Computed values

With hybrid DFT (HSE06), we obtain for intermetallic ZnSnBi$_{2}$ (I$\bar{4}$2d) an incompressibility of 39 GPa.

Calculations on ordered Mg$_{0.2}$Cd$_{0.8}$S (R3m) (ε$_{biax}$ = -2.4% in the (11$\bar{2}$0) plane) with hybrid DFT (HSE06) yield a calculated direct band gap of 2.342 eV, a total energy per atom referenced to zero strain of 8.204 meV atom⁻¹ and a mean in-plane stress (negative in compression) of -2.175 GPa.

Experimentally, Ti2N (P42/mnm) has a volume of 12.37 Å³/atom (diffraction). With DFT (LDA), we obtain for anti-rutile dititanium nitride an atomic volume of 12 Å^3/atom.

With DFT (r2SCAN), we obtain for strontium magnesium oxide (SrMgO$_{2}$) (P4/nmm) a total (electronic + ionic) dielectric constant of 19.

Calculations on cadmium tin oxide (Cd$_{2}$Sn$_{3}$O$_{8}$) (C2/m) with DFT-PBEsol (remark: doubtful) yield an ε$_{∞}$ (isotropic average) of 4.473 and a mean long-wavelength refractive index of 2.115.

Calculations on Sc2Au2CdCu (I4/mmm) with PET-MAD-S 1.6 (machine-learned potential) (remark: without LO-TO splitting) yield a highest Γ-point phonon frequency of 250 cm⁻¹.

With SCAN, we obtain for intermetallic TaIrCuAl (F$\bar{4}$3m) a formation enthalpy of -0.7 eV per atom.

Calculations on InAl3P2As2 (Amm2) (+2.4% uniaxial strain along [100]) with DFT-PBEsol (remark: without LO-TO splitting) yield a highest Γ-point phonon frequency of 394 cm⁻¹.

Calculations on intermetallic Nb$_{2}$Pt (I4/mcm) with PET-MAD-S 1.6 (machine-learned potential) yield an atomic volume of 18 Å^3/atom.

Calculations on MgIn2GeN4 (I-42m) with HSE12 yield a calculated direct band gap of 2.405 eV, a hole conductivity effective mass (directional harmonic mean) of 0.430 m0, a G$_{VRH}$ of 74.98 GPa, an aggregate Young's modulus Y (VRH) of 194.1 GPa, an elastic stiffness constant C$_{11}$ of 224.5 GPa and an elastic stiffness constant C$_{12}$ of 118.4 GPa.

With DFT-PBEsol, we obtain for ordered Sn$_{0.5}$Ge$_{1.5}$C (P3m1) (ε$_{biax}$ = +0.8% in the (0001) plane) an atomic volume of 17 Å^3/atom.

Calculations on intermetallic RhPdCuAl (F$\bar{4}$3m) (under 3 GPa) with SOGGA yield an atomic volume of 13 Å^3/atom.

Calculations on intermetallic WAl$_{3}$ (P4/mmm) with PET-OMat-S (machine-learned potential) yield an atomic volume of 16 Å^3/atom.

With r²SCAN+D3(BJ)-ATM, we obtain for intermetallic Sc$_{6}$CuAuIn$_{4}$ (I4/mmm) (ε$_{biax}$ = +3% in the (001) plane) an electronic density of states near the Fermi level (within about 0.4 eV) of 0.690 states/eV per atom, a total energy per atom referenced to zero strain of 6.330 meV atom⁻¹ and a mean in-plane stress (negative in compression) of 1.708 GPa.

Calculations on hafnium selenide (Hf$_{3}$Se) (Cmcm) with DFT-PBEsol yield an atomic volume of 19 Å^3/atom.

Calculations on Au1 Na2 O4 P1 (I$\bar{4}$2m) with DFT-PBEsol yield a calculated electronic band gap of 0.4 eV.

With DFT-PBEsol, we obtain for TlCu3O2 (P-3m1) (remark: doubtful: it relaxed to a cell whose proportions differ from the given one's by over 8%) a lowest optical-branch frequency at the BZ center (negative for an imaginary mode) of 41.76 cm⁻¹.

Calculations on As1 O2 Y2 (I4/mmm) with DFT (r2SCAN) yield an atomic volume of 18 Å^3/atom.

With MS1, we obtain for lanthanum cobalt silicide (LaCoSi$_{3}$) (I4mm) (remark: doubtful: it includes the strain energy of another functional's geometry) a formation enthalpy of -0.5 eV per atom.

Calculations on Cd4ZnSe2Te3 (R3m) with DFT-PBEsol yield a formation enthalpy of -0.4 eV per atom.

Calculations on ScZrTe (P4/nmm) with hybrid DFT (HSE06) (remark: doubtful: it includes the strain energy of another functional's geometry) yield a formation enthalpy of -0.8 eV per atom.

Calculations on cesium lanthanum bismuth sulfide (Cs$_{2}$LaBiS$_{4}$) (P2/m) with DFT (LDA) yield an electron effective mass of 0.38 m0.

With MACE-MPA-0 (machine-learned potential), we obtain for tetragonal BaPbO3 (I4/mcm) a lowest optical-branch frequency at the BZ center (negative for an imaginary mode) of -54.90 cm⁻¹.

Measurements on unstrained BaFeO3 (cubic perovskite, Pm-3m) find a = 3.97 Å (powder). Measurements on unstrained BaFeO3 (perovskite type) find a density of 6.303 g/cm³ (X-ray cell volume). Calculations on cubic BaFeO$_{3}$ (ε$_{biax}$ = -1.2% in the (111) plane) with DFT (r2SCAN) yield a cell parameter a of 3.916 Å, a calculated density of 6.672 g cm⁻³, a mean nearest-neighbour (NN) spacing of 2.117 Å, a shortest Fe–X distance (X in the first shell) of 1.958 Å, a longest Fe bond length in the first coordination shell of 1.958 Å and an ε$_{⊥}$ (normal to the (111) plane) of 0.598 %.